Calculated properties

When LiBa₂O₆Br (Fm3̄m) is calculated with MACE-MPA-0 (machine-learned potential), the bulk modulus B is 84 GPa.
When Nb₂Mn₃Mo (R3̄m) is calculated with SevenNet-0 (machine-learned potential), the bulk modulus B is 196 GPa.
When RbCdBiBr₆ (P312) is calculated with PET-OMAD-S (machine-learned potential), the bulk modulus B is 11 GPa.
When LiAgAl₂Se₄ (I4̄) (at the lattice parameters of LiAgGa₂Se₄) is calculated with HISS, the bulk modulus B is 48 GPa.
We ran vdW-DF3-opt2 on RhGe₂ (Fm3̄m) and found that its bulk modulus B is 132 GPa.
When Ca₃CuN₂O (P4/mmm) is calculated with HSE06, the bulk modulus B is 96 GPa.
We ran GGA-PBEsol on Ba2Fe2OSe2H2 (I4/mmm) and found that its bulk modulus B is 59 GPa.
When Pt₂GaS₃ (Cm) is calculated with MACE-MPA-0 (machine-learned potential), the bulk modulus B is 103 GPa.
We ran HSE06 on Ru₇Co (Fm3̄m) and found that its bulk modulus B is 346 GPa.
When AuAlSiSe₄ (I4̄) is calculated with GGA-PBEsol, the bulk modulus B is 43 GPa.
When Gd3ZrO (P-4m2) is calculated with MACE-MPA-0 (machine-learned potential), the bulk modulus B is 83 GPa.
When wurtzite ZnPo is calculated with LDA, the bulk modulus B is 46 GPa.
When Ca₃LaPd₄ (P4/mmm) is calculated with r²SCAN, the bulk modulus B is 61 GPa.
When Ga4C3 (R-3m) (on the lattice of Al4C3) is calculated with GGA-PBEsol, the bulk modulus B is 199 GPa.
We ran GGA-PBEsol on AlSb (F4̄3m) and found that its bulk modulus B is 54 GPa. When it is measured, the bulk modulus is 58.2 GPa.
When AlMo₈ (I4/mmm) is calculated with PET-OMat-S (machine-learned potential), the bulk modulus B is 228 GPa.
We ran MACE-MPA-0 (machine-learned potential) on AlGa3Sb2As2 (R3m) and found that its bulk modulus B is 53 GPa.
When InGa₂S₃ (C2/m) is calculated with PET-OMAD-S+D3(BJ) (machine-learned potential), the bulk modulus B is 36 GPa.
When CaZrN₂ (P4/nmm) is calculated with PET-OMat-S (machine-learned potential), the bulk modulus B is 112 GPa.
When Nb₆ZnBi₂ (P6̄2m) (at the lattice parameters of Zr₆ZnBi₂) is calculated with PET-MAD-S 1.6 (machine-learned potential), the bulk modulus B is 55 GPa.
We ran PET-OMAD-S (machine-learned potential) on Zr₃C₂N (Immm) and found that its bulk modulus B is 223 GPa.
When AlIn5P6 (P31m) is calculated with GGA-PBEsol, the bulk modulus B is 70 GPa.
We ran GGA-PBEsol on Al₂SSe₂ (Cc) and found that its bulk modulus B is 31 GPa.
When TiWMoCo (Imm2) (at the lattice parameters of TiNbMoCo) is calculated with PET-OMat-S (machine-learned potential), the bulk modulus B is 169 GPa.
When fcc Pt is calculated with MEAM (force field), the bulk modulus B is 289 GPa. Measurements on Pt (Fm-3m) find a bulk modulus of 278.3 GPa (fcc).
When Al₂CS (I4̄2d) is calculated with r²SCAN, the bulk modulus B is 122 GPa.
When Cu₂CoAl₃ (P4/mmm) is calculated with SevenNet-l3i5 (machine-learned potential) (remark: doubtful: it relaxed to a cell whose proportions differ from the given one's by over 8%), the bulk modulus B is 135 GPa.
We ran GGA-PBEsol on RbZn4P3 (R-3m) and found that its bulk modulus B is 56 GPa.
When PbMgSn₂Se₄ (Cmmm) is calculated with GGA-PBEsol, the bulk modulus B is 57 GPa.
When A15 Cr₃Ru is calculated with r²SCAN, the bulk modulus B is 286 GPa.
We ran PET-OMat-S (machine-learned potential) on SnGe₂SeTe₂ (Immm) and found that its bulk modulus B is 45 GPa.
We ran SevenNet-l3i5 (machine-learned potential) on Sn₃CuPd₂ (R3̄c) and found that its bulk modulus B is 91 GPa.